Computed values

At the PBE+D3(BJ) level, AlB3As4 [Imm2] shows a volumetric mass density of 3.902 g/cm3, a mean nearest-neighbour (NN) spacing of 2.012 Å, an a-axis length of 3.517 Å, a b of 13.87 Å, a cell length c of 6.266 Å and a first-shell ⟨d⟩ at the As site of 2.014 Å.
At the PBE level, As [Pm-3m] shows a volumetric mass density of 6.108 g/cm3, a mean nearest-neighbour (NN) spacing of 2.731 Å, an a-axis length of 2.731 Å and an average of the 6 shortest interatomic distances from the As site of 2.731 Å. When As (gray, rhombohedral, R-3m) is measured, the density is 5720 kg/m³, or 5.72 g/cm³ (293 K).
At the r2SCAN level, cesium platinum iodide [#225] shows a volumetric mass density of 5.244 g/cm3, a mean nearest-neighbour (NN) spacing of 3.010 Å, an a-axis length of 11.57 Å and an average of the 12 shortest interatomic distances from the Cs site of 4.095 Å. As measured, it has a = 11.158 Å (diffraction).
According to PBEsol, perovskite potassium magnesium fluoride has a volumetric mass density of 3.132 g/cm3, a mean nearest-neighbour (NN) spacing of 2.164 Å, an a-axis length of 3.996 Å and an average of the 12 shortest interatomic distances from the K site of 2.826 Å. In the lab, KMgF3 (Pm-3m) shows a density of 3.15 g/cm³ (perovskite) and a = 4.01 Å (E2_1 (perovskite type)).
At the PBEsol level, LuYO3 [#156] shows a volumetric mass density of 8.148 g/cm3, a mean nearest-neighbour (NN) spacing of 2.223 Å, an a-axis length of 3.583 Å, a cell length c of 5.717 Å and an average of the 7 shortest interatomic distances from the Lu site of 2.311 Å.
At the PBE level, CdMgSSe [#156] shows a volumetric mass density of 3.886 g/cm3, a mean nearest-neighbour (NN) spacing of 2.525 Å, an a-axis length of 4.229 Å, a cell length c of 6.834 Å and an average of the 4 shortest interatomic distances from the Mg site of 2.555 Å.
At the PBE level, PbSi4Ge5 [I-4m2] shows a volumetric mass density of 4.749 g/cm3, a mean nearest-neighbour (NN) spacing of 2.469 Å, an a-axis length of 4.054 Å, a cell length c of 29.05 Å and an average of the 4 shortest interatomic distances from the Pb site of 2.691 Å.
At the PBEsol level, Ta3IrSi4 [#6] shows a volumetric mass density of 11.80 g/cm3, a mean nearest-neighbour (NN) spacing of 2.498 Å, an a-axis length of 4.987 Å, a b of 4.310 Å, a cell length c of 5.691 Å and a β angle of the conventional unit cell of 102.8 °.